At the HSE06 level, the thallium iron fluoride Tl3Fe4F13 (I4/mmm, no. 139) shows a calculated VBM–CBM gap of 0.00 eV.
According to PBE, the calcium scandium tin oxide CaSc2SnO6 (P-1, no. 2) has a ΔEf of -2.86 eV/atom.
According to r2SCAN+U, Mn2PbOF4 (Imm2, no. 44) has an atomic volume of 14.4 Å^3/atom.
According to GW (G0W0 from r2SCAN), barium calcium tungstate (Fm-3m, no. 225) has a calculated VBM–CBM gap of 4.75 eV. Experimentally, Ba2CaWO6 (I4/m) has an optical gap of 3.6 eV (at room temperature, from the onset of optical absorption).